First-principles data

Crystal, Symmetry, Functional, Direction-averaged linear expansion coefficient α_L(300 K) computed with the r2SCAN functional [10⁻⁶/K], "Mean linear CTE (300–1000 K, r2SCAN) [10⁻⁶/K]", Thermodynamic Gruneisen parameter γ_th at T = 300 K from the r2SCAN meta-GGA, (∂P/∂T)_V at 300 K (r2SCAN) [MPa/K], lab value
NaCl-type yttrium bismuthide, -, "r2SCAN+rVV10, quasi-harmonic to first order", 10.6, 10.7, 1.45, 1.89, -
Ba3In2O6, I4/mmm, "r2SCAN+rVV10, quasi-harmonic to first order", 11.8, 12.8, 1.72, 3.59, -
ScTi3N4, R-3m, "r2SCAN, quasi-harmonic to first order", 7.3, 8.9, 1.87, 5.84, -
La2Zr2O7, Fd-3m, "r2SCAN, quasi-harmonic to first order", 9.7, 10.8, 2.08, 4.85, "linear thermal expansion coefficient 9.1 10⁻⁶/K (pyrochlore, 303 to 1273 K)"
TiMn2Al5, I4/mmm, "r2SCAN, quasi-harmonic to first order", 12.2, 13.5, 1.53, 3.83, -
NbGe2 (niobium digermanide), P6222, "r2SCAN, quasi-harmonic to first order", 9.6, 10.0, 1.78, 4.32, -
HgGaSbTe, R3m, "r2SCAN+rVV10, quasi-harmonic to first order", 5.8, 6.2, 0.66, 0.84, -
La2AlSb4, P-4m2, "r2SCAN+rVV10, quasi-harmonic to first order", 10.6, 11.0, 1.33, 1.82, -
WC-type hafnium monosulfide, -, "r2SCAN, quasi-harmonic to first order", 6.9, 7.5, 1.52, 3.27, -
Ta2Ge, Pnma, "r2SCAN, quasi-harmonic to first order", 6.5, 6.9, 1.74, 4.05, -
FeSi4P4, P1, "r2SCAN, quasi-harmonic to first order", 5.5, 6.6, 0.94, 1.94, -
AlTi4N3, P63/mmc, "r2SCAN, quasi-harmonic to first order", 7.1, 8.7, 1.59, 4.40, "linear thermal expansion coefficient 9.7 10⁻⁶/K (polycrystal, 298 to 1370 K, dilatometry)"